Computed values

Formula; Space group; Functional; Remark; Result; lab value
AgRbC2; No. 131; r2SCAN; -; "Hill-averaged shear modulus G_H 12.04 GPa; Young's modulus (Voigt–Reuss–Hill average) 31.29 GPa; C11 152.1 GPa; C12 4.85 GPa; C13 6.98 GPa"; -
Mn5Pt; Cmmm; PBEsol; -; "D(E) averaged from about 0.4 eV below to about 0.4 eV above E_F 0.998 states/eV per atom; Hill-averaged shear modulus G_H 141.8 GPa; Young's modulus (Voigt–Reuss–Hill average) 338.6 GPa; highest Γ-point phonon frequency of the simulation cell 269.4 cm-1; maximum spin magnetic moment on a single atom 2.527 μB; ν_VRH 0.194"; -
InAu2Sb2; No. 194; rSCAN; doubtful: it includes the strain energy of another functional's geometry; enthalpy of formation -0.03 eV/atom; -
AuRbF4; No. 123; PBEsol; -; volume 19.5 Å^3/atom; AuRbF4 (I4/mcm): volume = 18.86 Å³/atom (diffraction)